monoclinic Li<sub>5</sub>InS<sub>4</sub> (space group P2<sub>1</sub>/m)
functional: r²SCANh
calculated smallest direct gap: 3.67 eV
D<sub>calc</sub>: 2.59 g/cm³
E<sub>hull</sub> (compound itself excluded from the hull): 44 meV/atom

monoclinic HfZrO<sub>4</sub> (space group P2<sub>1</sub>)
functional: DFT-HSE06
calculated smallest direct gap: 5.85 eV
calculated SOC-corrected band gap: 5.68 eV

GaAl2P3 (space group P3m1)
functional: DFT-HSE06
calculated smallest direct gap: 3.00 eV

chalcopyrite AgInS<sub>2</sub>
functional: HSEsol
calculated smallest direct gap: 1.40 eV
calculated SOC-corrected band gap: 1.40 eV
D<sub>calc</sub>: 4.99 g/cm³
E<sub>hull</sub> (compound itself excluded from the hull): -49 meV/atom
experimental value: band gap 1.9 eV (chalcopyrite, 298 K, low-temperature form), band gap 1.86 eV (300 K, polarized electroreflectance), density 4.97 g/cm³ (chalcopyrite)

orthorhombic RbLiCeO<sub>3</sub> (space group Cmcm)
functional: DFT-r2SCAN
calculated smallest direct gap: 2.67 eV

monoclinic HfZrSeS<sub>5</sub> (space group Pm)
functional: DFT-HSE06
calculated smallest direct gap: 1.85 eV

Mg2Cd3TeS4 (space group Cm)
functional: DFT-HSE06
calculated smallest direct gap: 1.88 eV

monoclinic CdNpO<sub>4</sub> (space group C2/m)
functional: DFT-HSE06
calculated smallest direct gap: 2.67 eV
calculated SOC-corrected band gap: 2.36 eV

rhombohedral Mg<sub>3</sub>Ni<sub>3</sub>MnO<sub>8</sub> (space group R-3m)
functional: r²SCAN+U
calculated smallest direct gap: 2.78 eV

trigonal BaGeWO<sub>6</sub> (space group P312)
functional: DFT-HSE06
calculated smallest direct gap: 3.78 eV
calculated SOC-corrected band gap: 3.75 eV

Ag2HgSnSe4 (space group I-4)
functional: DFT-HSE06
calculated smallest direct gap: 0.43 eV

rhombohedral BaLaMgRuO<sub>6</sub> (space group R3)
functional: DFT-HSE06
calculated smallest direct gap: 2.54 eV
calculated SOC-corrected band gap: 2.46 eV